Simulation summary

PET-MAD-S 1.6 (machine-learned potential) gives hexagonal C₃Si₂Zr (space group P6₃mc, No. 186) a formation energy from the elements of -0.11 eV atom⁻¹.
SevenNet-0 (machine-learned potential) predicts that α-quartz-type GaAsO4 (space group P3121) (-2.4% uniaxial strain along [11-20], other dimensions held) has an E_strain of 1.399 meV per atom and a stress along the uniaxial loading direction (positive for tension) of -1.301 GPa.
PET-OMAD-S+D3(BJ) (machine-learned potential) gives rhombohedral ordered SnS₁.₇₅Se₀.₂₅ (space group R3m, No. 160) (-1% uniaxial strain along [0001]) a mean atomic volume of 21.9 A^3/atom.
PBE+D3(BJ) predicts that cubic magnesium telluride (space group F4̄3m, No. 216) has a B_0 of 38 GPa.
PET-OMat-S (machine-learned potential) gives ScBi2FeO6 (space group R3) a B_0 of 103 GPa.
Experimentally, unstrained IrO2 (P42/mnm) has a volume of 10.68 Å³/atom (diffraction). SCAN predicts that rutile iridium dioxide (-1% uniaxial strain along [001]) has a mean atomic volume of 10.6 A^3/atom.
bond-order (force field) predicts that trigonal Cd₃Se₂Te (space group P3m1, No. 156) (+3.6% shear strain between [1-100] and [11-20]) has an E_strain of 2.215 meV per atom and a shear stress component of 0.656 GPa.
GGA-PBEsol predicts that monoclinic C₃MoTa₂ (space group C2/m, No. 12) (-0.75% uniaxial strain along [001]) has a mean atomic volume of 10.7 A^3/atom.
vdW-DF-cx predicts that hexagonal molybdenum phosphide (space group P6̄m2, No. 187) has a D(E) averaged from about 0.2 eV below to about 0.2 eV above E_F of 0.386 states/eV per atom and a mean Fermi speed of 6.279 10⁵ m/s.
GGA-PBEsol gives tetragonal GaLa₂O₆Sc (space group P4/mmm, No. 123) a theoretical bandgap of 2.84 eV.
GGA-PBEsol gives a sheet of Mo2ReS5Se (remark: doubtful) a work function φ of 3.98 eV.
PET-OMAD-S (machine-learned potential) gives hexagonal As₂BeSi (space group P6̄m2, No. 187) (remark: doubtful: it includes the strain energy of another functional's geometry) a formation energy from the elements of 0.43 eV atom⁻¹.
r²SCAN predicts that orthorhombic ordered Ti₀.₅Hf₀.₅ (space group Pmm2, No. 25) has a D(E) averaged from about 0.2 eV below to about 0.2 eV above E_F of 0.782 states/eV per atom.
GGA-PBEsol predicts that VNiP (space group F-43m) has a magnetization M of 0.58 μB/atom.
GFN1-xTB (tight binding) predicts that tetragonal GeSi₅ (space group I4̄m2, No. 119) (-2.25% biaxial strain in the (001) plane, other dimensions held) has a lowest optical phonon frequency at Γ (imaginary shown as negative) of 87.27 cm^-1.
GGA-PBE predicts that trigonal Al₃AsPSb (space group P3m1, No. 156) (at 2 GPa) has a mean atomic volume of 24.0 A^3/atom.
GGA-PBE predicts that tetragonal Ni₄YZn₈ (space group I4/mmm, No. 139) has a highest spin moment of any atom of 0.000 μ_B.
r²SCAN predicts that chalcopyrite lithium indium telluride has a θ_D from elastic constants of 163.9 K.
DFT-LDA predicts that rhombohedral AuC₂O₆Ru (space group R3̄, No. 148) (remark: doubtful) has a highest spin moment of any atom of 0.610 μ_B.
SevenNet-0 (machine-learned potential) predicts that a sheet of Cd2ZnCl6 (remark: without LO-TO splitting) has a highest optical phonon frequency at Γ of 208 cm^-1.
GGA-PBEsol predicts that a sheet of VTaAs2Br2 (-1% biaxial strain in its plane) has a magnetization M of 0.19 μB/atom.
r²SCAN predicts that orthorhombic CdHg₂SnTe₄ (space group Pmmm, No. 47) has a D(E) averaged from about 0.2 eV below to about 0.2 eV above E_F of 0.309 states/eV per atom.
rev-vdW-DF2 gives HfSiC2 (space group R3m) (+2% biaxial strain in the (0001) plane) an E_strain of 10.21 meV per atom and a mean in-plane stress σ_∥ (positive = tensile) of 6.003 GPa.
GGA-PBE gives monoclinic Ag₃K₂Na₃Se₄ (space group Cm, No. 8) (+2% biaxial strain in the (001) plane) a maximum distance from Se to its first-shell neighbors of 2.856 Å and a perpendicular strain ε_⊥ along the (001) normal of -1.545 %.
GGA-PBEsol gives tetragonal perovskite PTO (-1.6% biaxial strain in the (001) plane) an E_strain of 1.559 meV per atom and a mean in-plane stress σ_∥ (positive = tensile) of -1.427 GPa.
SevenNet-0+D3(BJ) (machine-learned potential) predicts that rhombohedral ordered In₀.₅Al₀.₅Sb (space group R3m, No. 160) (-1% uniaxial strain along [0001]) has a lowest optical phonon frequency at Γ (imaginary shown as negative) of 45.29 cm^-1.
GGA-PBEsol gives monoclinic AlN₂Y (space group C2/m, No. 12) a static relative permittivity of 13.2.
When Bi2O3 (P-421c) is measured, the volume is 16.88 Å³/atom (diffraction). GGA-PBEsol predicts that orthorhombic bismuth(III) oxide (space group Fdd2, No. 43) has a mean atomic volume of 16.4 A^3/atom.
HSE06@PBE predicts that a sheet of CaZnCl4 (on the lattice of CaCdCl4) has a theoretical lowest direct band-gap energy E_dir of 5.399 eV.
GGA-PBE gives monoclinic CoNi₂PtSi₄ (space group P2₁/m, No. 11) (+0.8% biaxial strain in the (001) plane) a D(E) averaged from about 0.4 eV below to about 0.4 eV above E_F of 0.308 states/eV per atom, an E_strain of 1.516 meV per atom and a mean in-plane stress σ_∥ (positive = tensile) of 2.369 GPa.
DFT-LDA gives hexagonal Cu₁₀HfSr (space group P6/mmm, No. 191) (+1.5% biaxial strain in the (10-10) plane, other dimensions held) an E_strain of 6.013 meV per atom and a mean in-plane stress σ_∥ (positive = tensile) of 4.538 GPa.
GGA-PBE gives orthorhombic AsBrCaMg (space group Pmm2, No. 25) a mean atomic volume of 33.5 A^3/atom.